First-principles data

Nb₃MnO₆ (P6₃22) by r2SCAN => volume 12.2 Å^3/atom; vs experiment: Nb3MnO6 (Immm): volume 11.77 Å³/atom (298 K, diffraction)